Computed values

VNi (P4/mmm) by WC -> density of states N(E) averaged over approximately EF ± 0.2 eV 0.943 states/eV per atom, average Fermi velocity 3.535 10⁵ m/s
SrAlF6 (Fm-3m), (001) in-plane biaxial strain of +3.6%, no out-of-plane cell relaxation by r2SCAN+D3(BJ) -> density of states N(E) averaged over approximately EF ± 0.2 eV 1.774 states/eV per atom
SiGe (P-6m2), +3.6% shear strain between [0001] and [11-20] by LDA (remark: without LO-TO splitting) -> ω_max(Γ) 464 1/cm [measured: Si0.5Ge0.5 (diamond-type random alloy, Fd-3m): highest zone-centre phonon 490 cm⁻¹ (film, 300 K, Raman scattering)]
FrKTiCl6 (F-43m) by r²SCAN -> lowest zone-center optical phonon frequency (negative if imaginary) 30.42 1/cm, average high-frequency dielectric constant 3.050, static refractive index n(0) averaged over directions 1.746, optical birefringence (extraordinary minus ordinary) 0.000